1. K2FeSe2O6 (R-3m): MACE-MPA-0 (machine-learned potential) (remark: without LO-TO splitting) highest-frequency Γ mode without LO–TO splitting 762 cm⁻¹
2. Mg2CoCuO6 (R3), on the lattice of Mg2IrCuO6: DFT-LDA electronic density of states near the Fermi level (within about 0.2 eV) 0.854 states/eV per atom, spin polarization near EF -6.19 %, largest atomic spin magnetic moment 1.095 μ_B
3. Ta3Sb4 (I4/mmm): r2SCAN meta-GGA mean atomic volume 20.8 A^3/atom
4. MoAu4 (C2/m), ε_biax = +2% in the (010) plane: WC total magnetic moment per atom 0.00 Bohr magnetons per atom
5. Ge10SiC (Cm), pressurized to 1 GPa: r2SCAN+SOC electronic density of states near the Fermi level (within about 0.4 eV) 0.079 states/eV per atom
6. Ti3Pt2NiSi3 (P3m1), -2% axial strain in the [11-20] direction: LAK (remark: doubtful) average electron effective mass 2.24 m_0
7. CrAu2 (I4/mmm), +2.4% axial strain in the [001] direction: HSE06 hybrid DFT calculated energy gap 0.00 eV
8. Fe5Ir (Amm2), +0.75% shear, axes [100] and [001]: HSEsol electronic density of states near the Fermi level (within about 0.2 eV) 0.470 states/eV per atom, spin polarization near EF -39.64 %
9. BaHSI (P6_3mc): r2SCAN meta-GGA cell parameter a 5.260 Å, lattice parameter c 11.37 Å, density 3.623 g cm⁻³, average nearest-neighbor distance 2.303 Å
10. RhCo3Ag3Cu (P-4m2), ε_biax = -0.75% in the (110) plane: DFT (PBEsol) total magnetic moment per atom 0.74 Bohr magnetons per atom
11. Ba2Pt4Sn3Bi (P-4m2): PET-OMat-S (machine-learned potential) (remark: without LO-TO splitting) highest-frequency Γ mode without LO–TO splitting 156 cm⁻¹
12. W2PtAl3 (R-3m): TASK electronic density of states near the Fermi level (within about 0.2 eV) 0.440 states/eV per atom
13. CuHf2Sb3 (P-4m2): r2SCAN meta-GGA mean atomic volume 21.7 A^3/atom [measured: volume 22.03 Å³/atom (diffraction)]
14. InSnCrH6 (P-6m2): rVV10 total magnetic moment per atom 0.11 Bohr magnetons per atom
15. Ag9Cu (P4/m): DFT (PBEsol) mean atomic volume 16.1 A^3/atom
16. Heusler MnCo2Si (Fm-3m): r2SCAN meta-GGA mean atomic volume 10.9 A^3/atom [measured: volume 11.09 Å³/atom (diffraction)]
17. PbSnSeTe (P4mm): PET-MAD-S 1.6 (machine-learned potential) mean atomic volume 31.6 A^3/atom
18. HfTa2AlC4 (P1), P1 configuration, 50% heteroatomic pairs: optB88-vdW (remark: doubtful: it includes the strain energy of another functional's geometry) formation energy per atom -0.61 eV/atom
19. PbHg3S4 (P-43m): HSE06 hybrid DFT second-order elastic constant C44 7.46 GPa, ν_VRH 0.431, aggregate compressional wave velocity VP 2.999 km s⁻¹, polycrystalline shear wave velocity 1.042 km s⁻¹, Debye temperature ΘD from the average sound velocity 115.9 K
20. ordered Cd2Sn0.5Si0.5O4 (P2/m): DFT (PBEsol) mean atomic volume 11.8 A^3/atom
21. MgZn2O3 (P3m1), -1.2% uniaxial strain along [11-20]: DFT (PBEsol) (remark: doubtful) ε(0) 8.5
22. ordered LaZnIn0.25Ga0.75 (Pm): DFT (PBEsol) electronic density of states near the Fermi level (within about 0.4 eV) 0.585 states/eV per atom
23. BaLaMn2S5 (P4/mmm), ε_biax = +0.75% in the (001) plane: HSE06 hybrid DFT total magnetic moment per atom 1.00 Bohr magnetons per atom
24. Fe3Co (Immm), +4.5% biaxial strain in the (010) plane, other dimensions held: BEEF-vdW electronic density of states near the Fermi level (within about 0.2 eV) 0.500 states/eV per atom, average vF 4.388 10⁵ m/s, spin polarization near EF -41.45 %, largest atomic spin magnetic moment 2.766 μ_B